First-principles data

[DFT-PBEsol] corundum-type Ti2O3 (space group R-3c): volumetric mass density = 4.705 g cm⁻³, nearest-neighbor distance averaged over all atoms = 1.996 Å, a-axis lattice constant = 5.035 Å, cell length c = 13.86 Å, average distance from Ti to its 6 nearest neighbors = 2.025 Å; vs measured: density = 4.486 g/cm³ (298 K), a = 5.155, c = 13.61 Å (corundum)
[DFT-PBE] Sr2ZrTiO6 (space group Fm-3m): volumetric mass density = 5.108 g cm⁻³, nearest-neighbor distance averaged over all atoms = 2.161 Å, a-axis lattice constant = 8.111 Å, average distance from Ti to its 6 nearest neighbors = 1.970 Å, average distance from Zr to its 6 nearest neighbors = 2.085 Å
[DFT (LDA)] La4Mn3Co5Ge4 (space group R3m): volumetric mass density = 7.706 g cm⁻³, nearest-neighbor distance averaged over all atoms = 2.414 Å, a-axis lattice constant = 8.169 Å, cell length c = 14.60 Å, average distance from Co to its 7 nearest neighbors = 2.447 Å, average distance from Mn to its 7 nearest neighbors = 2.436 Å
[DFT-PBEsol] Ba3SnO5 (space group I4/mcm): volumetric mass density = 6.284 g cm⁻³, nearest-neighbor distance averaged over all atoms = 2.283 Å, a-axis lattice constant = 7.229 Å, cell length c = 12.35 Å, average distance from Sn to its 4 nearest neighbors = 1.956 Å
[DFT-PBE] IrRhO4 (space group Cmmm): volumetric mass density = 9.191 g cm⁻³, a-axis lattice constant = 6.387 Å, b lattice parameter = 6.447 Å, cell length c = 3.151 Å, average distance from Rh to its 6 nearest neighbors = 2.002 Å, average distance from Ir to its 6 nearest neighbors = 1.983 Å
[DFT-PBEsol] ordered BeSiAs1.5P0.5 (space group Pm): volumetric mass density = 3.760 g cm⁻³, nearest-neighbor distance averaged over all atoms = 2.239 Å, a-axis lattice constant = 6.418 Å, b lattice parameter = 3.730 Å, cell length c = 6.462 Å, β (conventional cell) = 109.6 degrees
[DFT-PBEsol] ordered Al0.75In0.25P0.5As0.5 (space group Pm): volumetric mass density = 3.708 g cm⁻³, nearest-neighbor distance averaged over all atoms = 2.408 Å, a-axis lattice constant = 5.670 Å, b lattice parameter = 4.013 Å, cell length c = 8.020 Å, β (conventional cell) = 90.11 degrees
[PBE+D3(BJ)] Bi3SbS4Br4 (space group Pm): volumetric mass density = 6.218 g cm⁻³, nearest-neighbor distance averaged over all atoms = 2.742 Å, a-axis lattice constant = 8.159 Å, b lattice parameter = 4.018 Å, cell length c = 9.749 Å, β (conventional cell) = 90.02 degrees
[DFT-PBEsol] ordered Al0.75In0.25N (space group P-43m): volumetric mass density = 4.512 g cm⁻³, nearest-neighbor distance averaged over all atoms = 1.939 Å, a-axis lattice constant = 4.525 Å, average distance from In to its 4 nearest neighbors = 2.110 Å, average distance from Al to its 4 nearest neighbors = 1.914 Å
[DFT-PBE] InSc2AlO6 (space group Cm): volumetric mass density = 4.253 g cm⁻³, nearest-neighbor distance averaged over all atoms = 1.930 Å, a-axis lattice constant = 13.11 Å, b lattice parameter = 3.240 Å, cell length c = 6.191 Å, β (conventional cell) = 103.3 degrees
[DFT-PBEsol] MgCd3O4 (space group P3m1): volumetric mass density = 5.803 g cm⁻³, nearest-neighbor distance averaged over all atoms = 2.109 Å, a-axis lattice constant = 3.508 Å, cell length c = 11.43 Å, average distance from Cd to its 4 nearest neighbors = 2.181 Å, average distance from Mg to its 4 nearest neighbors = 2.052 Å
[DFT-PBEsol] Pd6SiGe2 (space group P-6): volumetric mass density = 10.32 g cm⁻³, nearest-neighbor distance averaged over all atoms = 2.481 Å, a-axis lattice constant = 6.602 Å, cell length c = 3.462 Å, average distance from Ge to its 9 nearest neighbors = 2.591 Å, average distance from Si to its 9 nearest neighbors = 2.528 Å
[DFT-PBEsol] CaPbSnHfO6 (space group Pmm2): volumetric mass density = 7.763 g cm⁻³, nearest-neighbor distance averaged over all atoms = 2.117 Å, a-axis lattice constant = 5.735 Å, b lattice parameter = 5.746 Å, cell length c = 4.157 Å, average distance from Pb to its 8 nearest neighbors = 2.742 Å
[DFT-PBEsol] Ti6TaNbSi8 (space group Cmmm): volumetric mass density = 5.608 g cm⁻³, nearest-neighbor distance averaged over all atoms = 2.589 Å, a-axis lattice constant = 7.129 Å, b lattice parameter = 8.643 Å, cell length c = 7.552 Å, average distance from Ta to its 12 nearest neighbors = 2.766 Å
[DFT-PBE] glaserite-type K3ScV2O8: volumetric mass density = 2.920 g cm⁻³, nearest-neighbor distance averaged over all atoms = 1.969 Å, a-axis lattice constant = 5.830 Å, cell length c = 7.577 Å, average distance from K to its 7 nearest neighbors = 2.955 Å; vs measured: a = 5.764, c = 7.475 Å (293 K, diffraction)
[DFT-PBEsol] ordered Sn0.25Ge0.25Si0.5C (space group Pm): volumetric mass density = 5.066 g cm⁻³, nearest-neighbor distance averaged over all atoms = 1.927 Å, average distance from Sn to its 4 nearest neighbors = 2.096 Å, average distance from Ge to its 4 nearest neighbors = 1.989 Å
[DFT-PBE] ordered YTa0.5Nb0.5O4 (space group C2): volumetric mass density = 6.391 g cm⁻³, nearest-neighbor distance averaged over all atoms = 1.968 Å, a-axis lattice constant = 7.069 Å, b lattice parameter = 11.08 Å, cell length c = 5.106 Å, β (conventional cell) = 131.1 degrees
[DFT-PBE] ordered In0.5Ga0.5Sb0.875As0.125 (space group Pm): volumetric mass density = 5.325 g cm⁻³, nearest-neighbor distance averaged over all atoms = 2.721 Å, a-axis lattice constant = 7.805 Å, b lattice parameter = 4.511 Å, cell length c = 14.98 Å, β (conventional cell) = 100.0 degrees
[DFT-PBE] Cu4MnCdSn2S8 (space group Amm2): volumetric mass density = 4.471 g cm⁻³, nearest-neighbor distance averaged over all atoms = 2.361 Å, a-axis lattice constant = 7.878 Å, b lattice parameter = 7.876 Å, cell length c = 10.96 Å, average distance from Mn to its 4 nearest neighbors = 2.422 Å
[DFT-PBEsol] A15 Nb3Pb (space group Pm-3n): volumetric mass density = 10.82 g cm⁻³, nearest-neighbor distance averaged over all atoms = 2.730 Å, a-axis lattice constant = 5.303 Å, average distance from Pb to its 12 nearest neighbors = 2.965 Å; vs measured: a = 5.27 Å (Cr3Si type)
[DFT-PBE] AlGa3N4 (space group P-43m): volumetric mass density = 5.284 g cm⁻³, nearest-neighbor distance averaged over all atoms = 1.931 Å, a-axis lattice constant = 4.511 Å, average distance from Ga to its 4 nearest neighbors = 1.969 Å, average distance from Al to its 4 nearest neighbors = 1.908 Å
[DFT-PBE] Y2NiPtSb2 (space group P-4m2): volumetric mass density = 8.165 g cm⁻³, nearest-neighbor distance averaged over all atoms = 2.794 Å, average distance from Ni to its 8 nearest neighbors = 2.784 Å, average distance from Pt to its 8 nearest neighbors = 2.846 Å
[DFT-PBE] LaSn2Pb (space group P4/mmm): volumetric mass density = 8.374 g cm⁻³, nearest-neighbor distance averaged over all atoms = 3.444 Å, a-axis lattice constant = 4.877 Å, cell length c = 4.865 Å, average distance from Pb to its 12 nearest neighbors = 3.446 Å, average distance from Sn to its 12 nearest neighbors = 3.446 Å
[DFT-r2SCAN] Ga2AlIn3P4As2 (space group Cm): volumetric mass density = 4.574 g cm⁻³, nearest-neighbor distance averaged over all atoms = 2.451 Å, a-axis lattice constant = 17.76 Å, b lattice parameter = 4.059 Å, cell length c = 8.115 Å, β (conventional cell) = 103.1 degrees